Formula	Symmetry	System	observed	Theory	Remark	Cell volume per atom [Å3/atom]
ZnAl2SiN4	I-42m	-	-	r2SCAN meta-GGA	-	10
GaInS3	Cmc21	-	-	r2SCAN+D3(BJ)	-	22
CsGaPH	P3m1	-	-	PET-OMat-S (machine-learned potential)	-	24
PNO2F6	Cmmm	at 2 GPa	-	r2SCAN+D3(BJ)	-	11
lithium strontium orthosilicate	I-42m	-	-	SevenNet-l3i5 (machine-learned potential)	-	12
ZnHg2SSe2	Cmc21	-	-	Stillinger-Weber (force field)	-	25
ScMo5	P4/mmm	-	-	HSE06 hybrid DFT	-	16
SrMn2Sb2	P-3m1	-2% biaxial strain in the (0001) plane	-	HSE06 hybrid DFT	not the ground state; doubtful: it relaxed to a cell whose proportions differ from the given one's by over 8%	29
HfZr3STe7	P3m1	-	-	r2SCAN+rVV10	-	30
In3Al2AsSb4	R3m	+1% biaxial strain in the (10-10) plane	-	SevenNet-0 (machine-learned potential)	-	33
AgSc2AsSe2	I-4m2	-	-	optB86b-vdW	-	28
SiO2	Pbca	-	SiO2 (P3121): volume = 12.56 Å³/atom (diffraction)	DFT (PBEsol)	-	8
CdMgSSe	P-4m2	-	-	HISS+SOC	-	25
SrCaPt3Zn	R3m	under 15 GPa pressure	-	AM05	-	17
MnP-type PtGe	Pnma	-	volume = 16.08 Å³/atom (diffraction)	PET-MAD-S 1.6 (machine-learned potential)	-	16
PdSeO4	C2/c	-	-	DFT (PBEsol)	-	16
InGa4P2As3	R3m	under 1 GPa pressure	-	PET-OMAD-S (machine-learned potential)	-	22
ScInSe2	R-3m	-	-	PET-OMAD-S (machine-learned potential)	-	24
CuIr3	Cmmm	uniaxial [100] strain of +2.4%	-	HSE06 hybrid DFT	-	14
BaSrN6Cl2	Pm	-	-	N12	-	18
In3BN3P	P3m1	-1% (11-20) biaxial strain	-	HISS	-	14
aluminum vanadate	P2/c	-	-	WC	-	9
PdPtH6	R-3	+1.6% (10-10) biaxial strain	-	SevenNet-l3i5 (machine-learned potential)	-	9
PbZn3Hg2S5Se	Cm	-	-	r2SCAN+rVV10	-	23